{"formula": "CdBiO2Cl", "sg": "P2_1/m", "xc": "PBE+D3(BJ)", "lattice constant a [Å]": 6.091, "lattice constant b [Å]": 4.195, "lattice constant c [Å]": 7.597, "density [g/cm³]": 6.774, "mean distance to the nearest neighbour [Å]": 2.259, "β of the conventional cell [°]": 100.8, "expt.": "a = 7.588, b = 4.14, c = 6.059 Å (293 K, powder X-ray diffraction, on the paper's own axes)"}
{"formula": "Cu2TlInSe4", "sg": "I-4", "xc": "DFT (PBE)", "lattice constant a [Å]": 5.921, "lattice constant c [Å]": 11.92}
{"formula": "Bi2Te2Se", "sg": "R-3m", "xc": "PBE+D3(BJ)", "lattice constant a [Å]": 4.296, "lattice constant c [Å]": 29.63, "density [g/cm³]": 7.914, "mean distance to the nearest neighbour [Å]": 3.056, "mean spacing of the layers [Å]": 9.876, "expt.": "a = 4.284, c = 29.669 Å (X-ray diffraction), density = 8.08 g/cm³ (kawazulite, calculated from X-ray cell)"}
{"formula": "MoSTe", "case": "substitutional Bi impurity at the Te site in a sheet, 1-in-12 replacement", "xc": "DFT (PBEsol)", "lattice constant a [Å]": 3.323, "height between the outermost atoms [Å]": 3.570, "mean distance from the doped site to its 3 nearest neighbours [Å]": 2.861, "change in area per atom [%]": 0.578}
{"formula": "ZnNi2O4 spinel", "xc": "DFT (PBEsol)", "lattice constant a [Å]": 8.158, "density [g/cm³]": 6.038, "mean distance to the nearest neighbour [Å]": 1.939, "mean distance from Zn to its 4 nearest neighbours [Å]": 1.957}
{"formula": "TiCoPtAl", "sg": "Pmmm", "case": "substitutional Ni impurity at the Pt site, 25% Ni substitution", "xc": "DFT (PBEsol)", "lattice constant a [Å]": 3.213, "lattice constant b [Å]": 3.999, "lattice constant c [Å]": 4.132, "mean distance from the doped site to its 12 nearest neighbours [Å]": 2.641, "change in volume per atom [%]": -1.624}
{"formula": "MgZnSn2O6", "sg": "R3", "case": "substitutional Bi impurity at the Sn site (site 2 of 2), 1-in-8 replacement", "xc": "DFT (PBEsol)", "lattice constant a [Å]": 5.328, "lattice constant c [Å]": 14.12, "mean distance from the doped site to its 6 nearest neighbours [Å]": 2.227, "change in volume per atom [%]": 1.626}
{"formula": "rock salt PbTe", "sg": "Fm-3m", "xc": "DFT (PBE)", "lattice constant a [Å]": 6.567, "density [g/cm³]": 7.854, "mean distance to the nearest neighbour [Å]": 3.283, "mean distance from Te to its 6 nearest neighbours [Å]": 3.283, "expt.": "a = 6.462 Å (cubic, 299 K), density = 8.2459 g/cm³ (cubic)"}
{"formula": "SnPS3", "sg": "R-3", "xc": "r2SCAN+rVV10", "lattice constant a [Å]": 6.582, "lattice constant c [Å]": 19.16}
{"formula": "SnSSe", "sg": "P3m1", "xc": "PBE+D3(BJ)", "lattice constant a [Å]": 3.749, "lattice constant c [Å]": 11.83}
{"formula": "wurtzite ZnSe", "sg": "P6_3mc", "xc": "DFT (PBEsol)", "lattice constant a [Å]": 3.976, "lattice constant c [Å]": 6.533, "density [g/cm³]": 5.359, "mean distance to the nearest neighbour [Å]": 2.439, "shortest distance between two atoms [Å]": 2.439, "expt.": "a = 4 Å (wurtzite, metastable phase), density = 5.28 g/cm³ (wurtzite)"}
{"formula": "Na2Li2TeSe", "sg": "R3m", "case": "substitutional Zn impurity at the Na site (next to 6 Li, 1 Se and 3 Te), 7.14% Zn substitution", "xc": "DFT (PBEsol)", "lattice constant a [Å]": 4.688, "lattice constant c [Å]": 23.16, "mean distance from the doped site to its 10 nearest neighbours [Å]": 3.088, "change in volume per atom [%]": -0.905}